First-principles data

Formula, Symmetry, System, Method, Remark, Result, measured
KInSe2, "P-3m1, no. 164", cell parameters taken from KScSe2, GGA-PBEsol, -, lowest Γ-point phonon frequency excluding acoustic modes (imaginary reported as negative) 93.91 1/cm; mean electronic dielectric constant ε_∞ 6.865; long-wavelength refractive index n_∞ averaged over polarisation directions 2.620, -
InGa2N3, Imm2, -1% biaxial strain in the (100) plane, DD-PBE0, -, calculated direct band gap 1.783 eV, -
VTi2W3, "P4/mmm, no. 123", -, MACE-MPA-0 (machine-learned potential), -, second-order elastic constant C44 37.68 GPa; Poisson's ratio (Hill) 0.387; isotropic aggregate V_P 4.378 km s⁻¹; transverse sound velocity v_t of the polycrystalline aggregate 1.880 km s⁻¹; Θ_D (elastic) 253.5 K, -
L1₂-ordered Pt3Ag, -, +1.6% uniaxial strain parallel to [001], r²SCAN, -, lowest Γ-point phonon frequency excluding acoustic modes (imaginary reported as negative) 115.8 1/cm, -
Ti2MoGa, "Fm-3m, no. 225", -, HSE06, -, calculated bandgap energy 0.0 eV, -
LaIrGaN, "P4/nmm, no. 129", -, GGA-PBEsol, -, calculated bandgap energy 0.0 eV, -
BeZnTe2, Pmn21, -, r²SCAN, -, heat of formation -0.5 eV per atom, -
CsScSe2, "C2/c, no. 15", -, r²SCAN, -, Sc-site bond length averaged over the 4 nearest neighbours 2.565 Å, -
TiZnRhGa, I-4m2, -, HSE06, doubtful: the gap is so narrow that the bands may be inverted, directionally averaged hole effective mass (harmonic mean) 0.741 m0, -
TiPdCuIn, "F-43m, no. 216", -, r²SCAN, -, heat of formation -0.4 eV per atom, -
Mn3GaN, Pm-3m, -, r2SCAN+rVV10, -, DOS within ~0.2 eV of E_F 0.668 states/eV per atom; spin polarisation in the vicinity of the Fermi level -26.90 %; max. atomic spin moment m_s 3.122 Bohr magnetons, "ordered moment 2.34 μB (cubic, for Mn, 4.2 K)"
CuAl3, "Pm-3n, no. 223", -, GGA-PBEsol, -, e-ph coupling constant 0.974; electron mean free path λ (300 K) 4.981 nm, -
CsCl-type RhIn, "Pm-3m, no. 221", (001) plane strained biaxially by -2%, GGA-PBEsol, -, DOS within ~0.2 eV of E_F 0.355 states/eV per atom; average electron speed at the Fermi level 6.260 10⁵ m/s; avg. in-plane stress (+ = tension) 0.284 GPa, -
BSiPN4, "R3, no. 146", -, GGA-PBEsol, -, calculated direct band gap 4.546 eV, -
dimagnesium silicate (Mg2SiO4), "P-3m1, no. 164", -1.2% uniaxial strain parallel to [1-100], r²SCAN, without LO-TO splitting, highest Γ-point phonon frequency 984 1/cm, unstrained Mg2SiO4 (Fd-3m): highest zone-centre phonon 834 cm⁻¹ (Raman)
Ti4CN3, "Pmmm, no. 47", -, r²SCAN, -, DOS within ~0.2 eV of E_F 0.388 states/eV per atom, -